In the lab, Sr2Zn2As3 (C2/m) shows a volume of 23.86 Å³/atom (173 K, diffraction).
Q: What does r²SCAN+rVV10 give for Sr₂Zn₂As₃ in C2/m?
A: The volume is 23.6 Å³/atom.